Within HSE06, BeAs2 in C2/c (under 16 GPa) is found to have a calculated smallest valence-to-conduction band gap at the same k-point of 1.022 eV and a harmonic average of the effective mass of holes over crystal directions of 0.205 mₑ. Co4Ta2Si3Ge in Amm2 (lattice parameters set to Co4V2Si3Ge values) was studied in OFR2, where its calculated Eg equals 0.0 eV. SnC in P63mc was studied in optB88-vdW, where its harmonic average of the effective mass of holes over crystal directions equals 0.255 mₑ. Within evGW0@r2SCAN, PbCaSn2O6 in P4/mmm is found to have a calculated Eg of 3.7 eV. Within GGA-PBEsol, BiSb3S6 in C2/c is found to have a density of 5.556 g/cm³, a mean nearest-neighbor separation of 2.615 Å, an a of 6.575 Å, a unit-cell edge length b of 19.21 Å, a lattice parameter c of 7.424 Å and an interaxial angle β in the conventional cell of 102.3 °. Hf4Zn2Sn5 in P2/m was studied in HSE06, where its formation energy per atom equals -0.2 eV atom⁻¹. TaTiW2 in P42/mmc was studied in optB86b-vdW, where its average DOS within approximately ±0.4 eV of the Fermi level equals 1.174 states/eV per atom. Within HSE06+D3, β-PbO (under 0.5 GPa) is found to have a V/N of 20 A^3/atom. In the lab, PbO (Pbcm) at ambient pressure shows a volume of 19.08 Å³/atom (diffraction). BaSrAgBi in F-43m (under biaxial strain of +2% in the (111) plane) was studied in LAK, where its V/N equals 38 A^3/atom. CoSi in C2/m was studied in N12, where its V/N equals 11 A^3/atom. TaMo3Se6Te2 in P3m1 was studied in r2SCAN+D3(BJ), where its average DOS within approximately ±0.4 eV of the Fermi level equals 0.207 states/eV per atom, its spin polarization near the Fermi level equals -2.85 % and its maximum local spin moment equals 0.403 μB. Within GAM, Zr5Ni2Ag in P-4m2 is found to have a V/N of 19 A^3/atom. Within GGA-PBEsol, In2Al3P4Sb in Cm is found to have a calculated smallest valence-to-conduction band gap at the same k-point of 1.219 eV. Zr3AlO in Cmcm was studied in HSE12, where its calculated Eg equals 0.0 eV. Within HSE06, BaPb5 in P6/mmm is found to have a calculated Eg of 0.0 eV. Mg3Cd2HgTe6 in Cm was studied in HSE06, where its a equals 17.03 Å, its unit-cell edge length b equals 4.610 Å, its lattice parameter c equals 10.95 Å, its density equals 5.066 g/cm³, its mean nearest-neighbor separation equals 2.810 Å and its interaxial angle β in the conventional cell equals 105.5 °. Within optB86b-vdW+U, CrI3 in Pm-3m is found to have a net magnetic moment μ of 1.0 Bohr magnetons per atom. As measured, CrI3 (hexagonal) has a saturation moment per atom of 0.775 μB. Ba2HfO4 in I4/mmm was studied in r²SCAN, where its V/N equals 17 A^3/atom. Within GGA-PBEsol, Ag2Al2SeS3 in C2 is found to have a V/N of 21 A^3/atom. Y2Co4Si3P in P4mm (ε_[110] = +1%, uniaxial) was studied in PBEsol+DMFT, where its largest local d moment surviving at long times in the paramagnet equals 0.307 μB, its highest instantaneous on-site magnetic moment of the d electrons equals 1.388 μB and its effective mass enhancement equals 1.444. TaW3Se7Te in P3m1 was studied in rVV10, where its average DOS within approximately ±0.4 eV of the Fermi level equals 0.274 states/eV per atom. ZnO in P3m1 (+2.4% strain along [11-20], no Poisson relaxation) was studied in rigid-ion Morse (force field), where its E_strained − E_unstrained equals 4.372 meV atom⁻¹ and its uniaxial stress σ (positive in tension) equals 4.932 GPa. Within GGA-PBEsol, Cs3AsO4 in Imm2 is found to have an effective mass of electrons of 0.39 mₑ. Within LDA, TiAu in Pm-3m (on the lattice of WAu) (remark: doubtful) is found to have an average DOS within approximately ±0.2 eV of the Fermi level of 1.742 states/eV per atom. Within MACE-MPA-0 (machine-learned potential), Pt3Ni4Ge4 in P3m1 is found to have a formation energy per atom of -0.3 eV atom⁻¹. Ge3SeTe2 in I4/mmm was studied in GW (G0W0@HSE06), where its absorption edge at α = 10 μm⁻¹ equals 0.610 eV, its R at 589 nm equals 74.99 %, its refractive index at 589 nm equals 3.549, its k at 589 nm equals 6.006, its refractive index at 193 nm equals 1.324 and its k at 193 nm equals 1.211. Within GGA-PBEsol, Fe3In2B2 in Cmmm is found to have a density of 8.475 g/cm³, a mean nearest-neighbor separation of 2.230 Å, an a of 2.919 Å, a unit-cell edge length b of 19.68 Å, a lattice parameter c of 2.857 Å and an average distance from the In site to its 14 nearest neighbors of 2.880 Å. Within PET-OMat-S (machine-learned potential), MgWO4 in I41/a is found to have a minimum optical phonon frequency ω_min at the Γ point (imaginary modes negative) of -64.13 1/cm. Zr3NbAl2C2 in P3m1 was studied in MACE-MPA-0 (machine-learned potential), where its V/N equals 17 A^3/atom. Within GAM, Cu2HgGeSe2Te2 in Amm2 (ε_[100] = +3.6%, uniaxial) is found to have a V/N of 29 A^3/atom. Within PET-OMat-S (machine-learned potential), Ru2Co3Ni in Pm is found to have a VRH shear modulus G of 102.6 GPa, a Hill Young's modulus EH of 261.1 GPa, a ν_VRH of 0.272, a longitudinal sound velocity vl (polycrystalline) of 5.665 km/s, an isotropic aggregate VS of 3.171 km/s and an elastic-constant Debye temperature TD of 460.7 K. Within r²SCAN, In4BiS3 in I4/mmm (under 6 GPa) is found to have a V/N of 23 A^3/atom.